We ran HSE12 on AgNiSn2 [P2_1/m, monoclinic] (-3% uniaxial strain along [010]) and found that its density of states within about 0.2 eV of the Fermi level is 0.268 states/eV per atom. When S3Sc2Y [P-3m1, trigonal] is calculated with PBEsol, the density of states within about 0.2 eV of the Fermi level is 0.476 states/eV per atom. When AgCo4Nb2W [Pmmm, orthorhombic] (+3% uniaxial strain along [100]) is calculated with r2SCAN, the density of states within about 0.2 eV of the Fermi level is 0.841 states/eV per atom, the energy relative to the unstrained cell is 5.833 meV/atom and the uniaxial stress, positive in tension is 4.952 GPa. We ran SOGGA on NiTa4 [Fmmm, orthorhombic] and found that its density of states within about 0.2 eV of the Fermi level is 1.110 states/eV per atom. We ran BEEF-vdW on AsIn2P [P4/mmm, tetragonal] (+0.75% shear strain between [001] and [110]) and found that its density of states within about 0.2 eV of the Fermi level is 0.636 states/eV per atom. We ran r2SCAN on Cr2Ta3 [I4/mmm, tetragonal] and found that its density of states within about 0.2 eV of the Fermi level is 1.152 states/eV per atom. When Ag5Sn [Amm2, orthorhombic] is calculated with PBEsol, the density of states within about 0.2 eV of the Fermi level is 0.269 states/eV per atom. We ran vdW-DF-C09 on Co3Ir [C2/m, monoclinic] and found that its density of states within about 0.2 eV of the Fermi level is 1.582 states/eV per atom, its mean Fermi velocity is 2.639 10⁵ m/s, its spin polarisation near the Fermi level is -7.50 % and its largest spin moment on one atom is 1.368 μB. When CuPt5 [P4/mmm, tetragonal] is calculated with HSE06, the density of states within about 0.2 eV of the Fermi level is 0.955 states/eV per atom, the shear modulus (Hill average) is 48.56 GPa, the Young's modulus (Hill average) is 136.7 GPa, the elastic constant C11 is 329.1 GPa, the elastic constant C12 is 193.8 GPa and the elastic constant C13 is 221.0 GPa. When Ca2GaPt2Sn3 [Cm, monoclinic] (at 1 GPa) is calculated with PBEsol, the density of states within about 0.2 eV of the Fermi level is 0.314 states/eV per atom. We ran HSE06 on PtSc2SnO6 [R3] and found that its density of states within about 0.2 eV of the Fermi level is 0.488 states/eV per atom. We ran WC on MgPRh5 [P4/mmm, tetragonal] (on the lattice of MgPt5P) and found that its density of states within about 0.2 eV of the Fermi level is 1.169 states/eV per atom. When Au7Al3 [C2/m] is calculated with LDA, the density of states within about 0.2 eV of the Fermi level is 0.240 states/eV per atom. We ran HSEsol on Ga2HfZn [P4/mmm, tetragonal] and found that its density of states within about 0.2 eV of the Fermi level is 0.221 states/eV per atom and its mean Fermi velocity is 10.04 10⁵ m/s. When C5Mo3VW [Amm2, orthorhombic] (+2% uniaxial strain along [001]) is calculated with PBEsol, the density of states within about 0.2 eV of the Fermi level is 0.376 states/eV per atom, the energy relative to the unstrained cell is 5.814 meV/atom and the uniaxial stress, positive in tension is 10.18 GPa. We ran r2SCAN on Hf3OP [Cmcm, orthorhombic] and found that its density of states within about 0.2 eV of the Fermi level is 0.497 states/eV per atom, its shear modulus (Hill average) is 90.18 GPa, its Young's modulus (Hill average) is 232.0 GPa, its Poisson's ratio (Hill average) is 0.286, its longitudinal speed of sound in a polycrystal is 4.891 km/s and its transverse speed of sound in a polycrystal is 2.676 km/s. When BaMn2O6Y [P4/mmm, tetragonal] is calculated with HSE06, the density of states within about 0.2 eV of the Fermi level is 0.084 states/eV per atom, the spin polarisation near the Fermi level is 100 % and the largest spin moment on one atom is 3.039 μB. When Au2Nb [P6/mmm, hexagonal] (-4.5% biaxial strain in the (11-20) plane) is calculated with HSE06, the density of states within about 0.2 eV of the Fermi level is 0.202 states/eV per atom. When Ni2Ag3 [Immm] (on the lattice of Ni2Cu3) is calculated with LDA, the density of states within about 0.2 eV of the Fermi level is 0.824 states/eV per atom. When AgInS2 [P3m1] is calculated with WC (remark: doubtful: the average over energy may be far from the value at the Fermi level itself, and can even change the other way), the density of states within about 0.2 eV of the Fermi level is 0.183 states/eV per atom. We ran r2SCAN+rVV10 on AlFeLa2S6 [Fm-3m, cubic] and found that its density of states within about 0.2 eV of the Fermi level is 0.452 states/eV per atom, its spin polarisation near the Fermi level is -24.49 % and its largest spin moment on one atom is 3.218 μB. When Si2Sr3Zn4 [C2/m, monoclinic] is calculated with OFR2, the density of states within about 0.2 eV of the Fermi level is 0.470 states/eV per atom. We ran PBEsol on Mo8V [I4/mmm, tetragonal] and found that its density of states within about 0.2 eV of the Fermi level is 0.559 states/eV per atom. When Cu3SbTe4 [C2/m, monoclinic] is calculated with WC, the density of states within about 0.2 eV of the Fermi level is 0.407 states/eV per atom. When CdCrO2 [R-3m, rhombohedral] is calculated with TM, the density of states within about 0.2 eV of the Fermi level is 0.382 states/eV per atom, the mean Fermi velocity is 3.434 10⁵ m/s, the spin polarisation near the Fermi level is 65.14 % and the largest spin moment on one atom is 2.558 μB. We ran BEEF-vdW on AuS6ScSr2 [Fm-3m, cubic] and found that its density of states within about 0.2 eV of the Fermi level is 0.646 states/eV per atom. When In5Pd [P4/mmm, tetragonal] (-1.5% uniaxial strain along [110]) is calculated with r2SCAN+rVV10, the density of states within about 0.2 eV of the Fermi level is 0.350 states/eV per atom, the energy relative to the unstrained cell is 0.941 meV/atom and the uniaxial stress, positive in tension is -0.775 GPa. When FeLaO3 [Pm-3m, cubic] is calculated with WC, the density of states within about 0.2 eV of the Fermi level is 0.453 states/eV per atom, the spin polarisation near the Fermi level is -56.77 % and the largest spin moment on one atom is 2.570 μB. Experimentally, FeLaO3 (Pnma) has an ordered moment of 4.6 μB (for Fe). When Al3NiPt2 [R3m, rhombohedral] is calculated with optB86b-vdW, the density of states within about 0.2 eV of the Fermi level is 0.474 states/eV per atom. When Au4K4SiSn [C2, monoclinic] is calculated with AM05, the density of states within about 0.2 eV of the Fermi level is 0.253 states/eV per atom. When BaCa3Sb4Sn2 [C2, monoclinic] (at 1 GPa) is calculated with r2SCAN, the density of states within about 0.2 eV of the Fermi level is 0.330 states/eV per atom. We ran TPSS on Fe3Ge [Pm-3m] (+3% biaxial strain in the (001) plane) and found that its density of states within about 0.2 eV of the Fermi level is 0.745 states/eV per atom, its mean Fermi velocity is 2.889 10⁵ m/s, its spin polarisation near the Fermi level is -21.41 % and its largest spin moment on one atom is 2.380 μB. In the lab, unstrained Fe3Ge (Pm-3m) shows an ordered moment of 2.2 μB (for Fe, magnetization and Mossbauer spectroscopy).